{"formula": "rhombohedral AgAu3O2", "sg": "R-3m", "case": "biaxial ε_∥ = -1.5%, (0001) plane", "xc": "PBEsol", "lattice constant a [Å]": 5.906, "lattice constant c [Å]": 10.21, "density [g/cm³]": 11.81, "mean distance to the nearest neighbour [Å]": 2.074, "shortest distance from Ag to its first shell of neighbours [Å]": 2.306, "longest distance from Ag to its first shell of neighbours [Å]": 2.306}
{"formula": "CuAu-I Al0.5In0.5As", "case": "+1.6% [110] uniaxial strain", "xc": "PBEsol", "lattice constant a [Å]": 4.180, "lattice constant c [Å]": 5.841, "density [g/cm³]": 4.746, "mean distance to the nearest neighbour [Å]": 2.517, "shortest distance from In to its first shell of neighbours [Å]": 2.621, "longest distance from In to its first shell of neighbours [Å]": 2.621}
{"formula": "NbMoN2", "sg": "P-6m2", "case": "+1% biaxial strain in the (0001) plane", "xc": "PBEsol", "lattice constant a [Å]": 2.961, "lattice constant c [Å]": 5.412, "density [g/cm³]": 8.762, "mean distance to the nearest neighbour [Å]": 2.173, "shortest distance from Mo to its first shell of neighbours [Å]": 2.166, "longest distance from Mo to its first shell of neighbours [Å]": 2.166}
{"formula": "orthorhombic ordered In0.5Ga0.5Se", "sg": "I222", "case": "biaxial ε_∥ = +1.2%, (001) plane", "xc": "r2SCAN", "lattice constant a [Å]": 6.637, "lattice constant b [Å]": 8.036, "lattice constant c [Å]": 7.950, "density [g/cm³]": 5.365, "mean distance to the nearest neighbour [Å]": 2.683, "shortest distance from Ga to its first shell of neighbours [Å]": 2.442}
{"formula": "monoclinic Lu2NiVO6", "sg": "P21/c", "xc": "PBE+U", "lattice constant a [Å]": 5.215, "lattice constant b [Å]": 5.585, "lattice constant c [Å]": 9.021, "β of the conventional cell [°]": 123.7}
{"formula": "trigonal ordered Hg0.5Zn0.5Te", "sg": "P3m1", "case": "+0.5% [0001] uniaxial strain", "xc": "PBEsol", "lattice constant a [Å]": 4.429, "lattice constant c [Å]": 7.362, "density [g/cm³]": 6.920, "mean distance to the nearest neighbour [Å]": 2.688, "shortest distance from Hg to its first shell of neighbours [Å]": 2.790, "longest distance from Hg to its first shell of neighbours [Å]": 2.799}
{"formula": "trigonal ordered Cd0.75Zn0.25S", "sg": "P3m1", "case": "biaxial ε_∥ = -1.2%, (0001) plane", "xc": "LDA", "lattice constant a [Å]": 3.922, "lattice constant c [Å]": 13.25, "density [g/cm³]": 4.993, "mean distance to the nearest neighbour [Å]": 2.404, "shortest distance from S to its first shell of neighbours [Å]": 2.285, "longest distance from S to its first shell of neighbours [Å]": 2.479}
{"formula": "trigonal Ti4S2Se3Te3", "sg": "P3m1", "xc": "r2SCAN+rVV10", "lattice constant a [Å]": 3.542, "lattice constant c [Å]": 26.30, "density [g/cm³]": 5.088, "mean distance to the nearest neighbour [Å]": 2.575}
{"formula": "monoclinic Hf3C2N", "sg": "C2/m", "case": "biaxial ε_∥ = +1.5%, (010) plane", "xc": "r2SCAN", "lattice constant a [Å]": 14.37, "lattice constant b [Å]": 3.227, "lattice constant c [Å]": 6.604, "density [g/cm³]": 12.78, "mean distance to the nearest neighbour [Å]": 2.297, "shortest distance from Hf to its first shell of neighbours [Å]": 2.281}
{"formula": "anatase titanium dioxide", "case": "biaxial ε_∥ = -1.5%, (001) plane", "xc": "PBEsol", "lattice constant a [Å]": 3.717, "lattice constant c [Å]": 9.799, "density [g/cm³]": 3.919, "mean distance to the nearest neighbour [Å]": 1.911, "shortest distance from O to its first shell of neighbours [Å]": 1.911, "longest distance from O to its first shell of neighbours [Å]": 2.003, "lab value": "unstrained TiO2 (anatase, I41/amd): a = 3.78, c = 9.51 Å (300 K), density 3.84 g/cm³ (theoretical density)"}
{"formula": "monoclinic Au2CuSn3", "sg": "C2/m", "case": "biaxial ε_∥ = +1.5%, (001) plane", "xc": "PBE", "lattice constant a [Å]": 13.45, "lattice constant b [Å]": 4.422, "lattice constant c [Å]": 9.139, "density [g/cm³]": 9.949, "mean distance to the nearest neighbour [Å]": 2.748, "shortest distance from Au to its first shell of neighbours [Å]": 2.662}
{"formula": "monoclinic BaNi2GeAs", "sg": "C2/m", "case": "ordered, space group C2/m, 44% unlike pairs", "xc": "PBEsol", "lattice constant a [Å]": 12.03, "lattice constant b [Å]": 4.148, "lattice constant c [Å]": 8.482, "density [g/cm³]": 6.827, "mean distance to the nearest neighbour [Å]": 2.517, "β of the conventional cell [°]": 112.4}
{"formula": "hexagonal ScTi4AlN2", "sg": "P-6m2", "xc": "PBEsol", "lattice constant a [Å]": 2.997, "lattice constant c [Å]": 14.15, "density [g/cm³]": 4.397, "mean distance to the nearest neighbour [Å]": 2.281}
{"formula": "rhombohedral La2PbHfO6", "sg": "R-3", "case": "under 8 GPa", "xc": "PBE", "lattice constant a [Å]": 6.108, "lattice constant c [Å]": 14.19, "density [g/cm³]": 8.255, "mean distance to the nearest neighbour [Å]": 2.156, "shortest distance from Pb to its first shell of neighbours [Å]": 2.470, "longest distance from Pb to its first shell of neighbours [Å]": 2.470}
{"formula": "LuMnC2", "sg": "Pnma", "xc": "PBE", "lattice constant a [Å]": 5.744, "lattice constant b [Å]": 4.809, "lattice constant c [Å]": 5.991}
{"formula": "monoclinic PdNiSi2", "sg": "P21/m", "xc": "PBE", "lattice constant a [Å]": 5.417, "lattice constant b [Å]": 3.414, "lattice constant c [Å]": 5.922, "density [g/cm³]": 6.711, "mean distance to the nearest neighbour [Å]": 2.350, "β of the conventional cell [°]": 90.45}
{"formula": "cotunnite (PbCl2)", "sg": "Pnma", "case": "+1.6% uniaxial strain along [100]", "xc": "PBEsol", "lattice constant a [Å]": 7.667, "lattice constant b [Å]": 4.454, "lattice constant c [Å]": 9.059, "density [g/cm³]": 5.971, "mean distance to the nearest neighbour [Å]": 2.843, "shortest distance from Cl to its first shell of neighbours [Å]": 2.826, "lab value": "PbCl2 (Pnma): a = 7.605 Å (compiled crystal data, on the paper's own axes); unstrained PbCl2 (Pnma): density 5.85 g/cm³ (specific gravity)"}
{"formula": "monoclinic ScGa2In3N6", "sg": "C2/m", "case": "+1% [001] uniaxial strain", "xc": "r2SCAN", "lattice constant a [Å]": 5.508, "lattice constant b [Å]": 9.529, "lattice constant c [Å]": 5.573, "density [g/cm³]": 7.388, "mean distance to the nearest neighbour [Å]": 2.200, "shortest distance from Ga to its first shell of neighbours [Å]": 2.165}
{"formula": "Sn2ZnO3", "sg": "C2/m", "case": "+3% biaxial strain in the (001) plane", "xc": "r2SCAN", "lattice constant a [Å]": 9.787, "lattice constant b [Å]": 5.546, "lattice constant c [Å]": 8.215, "density [g/cm³]": 5.655, "mean distance to the nearest neighbour [Å]": 2.110, "shortest distance from Sn to its first shell of neighbours [Å]": 2.183}
{"formula": "tetragonal scandium niobate (ScNbO4)", "sg": "P-4m2", "case": "under 5 GPa", "xc": "PBE", "lattice constant a [Å]": 3.493, "lattice constant c [Å]": 5.183, "density [g/cm³]": 5.302, "mean distance to the nearest neighbour [Å]": 2.010, "shortest distance from Sc to its first shell of neighbours [Å]": 2.047, "longest distance from Sc to its first shell of neighbours [Å]": 2.047}
{"formula": "trigonal HgZnSTe", "sg": "P3m1", "xc": "PBEsol", "lattice constant a [Å]": 4.163, "lattice constant c [Å]": 7.059, "density [g/cm³]": 6.671, "mean distance to the nearest neighbour [Å]": 2.520, "shortest distance from Te to its first shell of neighbours [Å]": 2.629, "longest distance from Te to its first shell of neighbours [Å]": 2.753}
{"formula": "rutile germanium dioxide", "case": "under 6 GPa", "xc": "PBEsol", "lattice constant a [Å]": 4.381, "lattice constant c [Å]": 2.875, "density [g/cm³]": 6.299, "mean distance to the nearest neighbour [Å]": 1.876, "shortest distance from O to its first shell of neighbours [Å]": 1.876, "longest distance from O to its first shell of neighbours [Å]": 1.892, "lab value": "GeO2 (P42/mnm) at ambient pressure: a = 4.396 Å (298 K, X-ray powder diffraction); GeO2 (tetragonal, P42/mnm) at ambient pressure: density 6.239 g/cm³ (298 K)"}
{"formula": "orthorhombic Ca2InNiO5", "sg": "Ima2", "xc": "PBE+U", "lattice constant a [Å]": 15.62, "lattice constant b [Å]": 5.705, "lattice constant c [Å]": 5.278}
{"formula": "Dy2CoGa8", "sg": "P4/mmm", "xc": "PBE", "lattice constant a [Å]": 4.239, "lattice constant c [Å]": 11.13, "lab value": "a = 4.231, c = 11.027 Å (tetragonal Ho2CoGa8 type, powder XRD)"}
{"formula": "hexagonal WReSe4", "sg": "P-6m2", "case": "under 2 GPa", "xc": "PBE+D3(BJ)", "lattice constant a [Å]": 3.234, "lattice constant c [Å]": 12.51, "density [g/cm³]": 10.06, "mean distance to the nearest neighbour [Å]": 2.525, "mean distance from the W site to its 6 nearest neighbours [Å]": 2.527}
{"formula": "SrZrO3", "sg": "Cmcm", "xc": "PBEsol", "lattice constant a [Å]": 8.130, "lattice constant b [Å]": 8.228, "lattice constant c [Å]": 8.197, "density [g/cm³]": 5.495, "mean distance to the nearest neighbour [Å]": 2.184, "lab value": "SrZrO3 (Pnma): density 5.45 g/cm³"}
{"formula": "MoB-type tungsten monoboride", "case": "biaxial ε_∥ = +1.6%, (001) plane", "xc": "r2SCAN", "lattice constant a [Å]": 3.183, "lattice constant c [Å]": 16.71, "density [g/cm³]": 15.28, "mean distance to the nearest neighbour [Å]": 2.128, "shortest distance from W to its first shell of neighbours [Å]": 2.349, "longest distance from W to its first shell of neighbours [Å]": 2.449, "lab value": "unstrained WB (α, MoB type, I41/amd): density 15.3 g/cm³; unstrained WB (α-MoB type, tetragonal, I41/amd): a = 3.115, c = 16.92 Å"}
{"formula": "Nd2ZnTiO6", "sg": "P4/mmm", "case": "at 10 GPa", "xc": "PBEsol", "lattice constant a [Å]": 3.788, "lattice constant c [Å]": 7.736, "density [g/cm³]": 7.444, "mean distance to the nearest neighbour [Å]": 2.028, "shortest distance from Zn to its first shell of neighbours [Å]": 1.894, "longest distance from Zn to its first shell of neighbours [Å]": 1.994}
{"formula": "Pr2Co3Ge5", "sg": "Ibam", "xc": "PBE", "lattice constant a [Å]": 9.839, "lattice constant b [Å]": 11.89, "lattice constant c [Å]": 5.931, "lab value": "a = 9.798, b = 11.76, c = 5.951 Å (orthorhombic U2Co3Si5 type, powder X-ray diffraction, on the paper's own axes)"}
{"formula": "trigonal ZrMoN2", "sg": "P-3m1", "xc": "r2SCAN", "lattice constant a [Å]": 2.969, "lattice constant c [Å]": 5.821, "density [g/cm³]": 8.041, "mean distance to the nearest neighbour [Å]": 2.226}
{"formula": "orthorhombic KLaPt2Sb2", "sg": "Pmm2", "case": "biaxial ε_∥ = -1%, (001) plane", "xc": "PBE", "lattice constant a [Å]": 4.450, "lattice constant b [Å]": 4.545, "lattice constant c [Å]": 7.946, "density [g/cm³]": 8.387, "mean distance to the nearest neighbour [Å]": 2.883, "shortest distance from K to its first shell of neighbours [Å]": 3.450}
{"formula": "tetragonal ordered Hf0.5Ti0.5O2", "sg": "P-4m2", "case": "under 12 GPa", "xc": "r2SCAN", "lattice constant a [Å]": 3.430, "lattice constant c [Å]": 5.012, "density [g/cm³]": 8.175, "mean distance to the nearest neighbour [Å]": 1.968, "shortest distance from Ti to its first shell of neighbours [Å]": 1.945, "longest distance from Ti to its first shell of neighbours [Å]": 1.945, "lab value": "Hf0.5Ti0.5O2 (Pbcn) at ambient pressure: density 7.21 g/cm³"}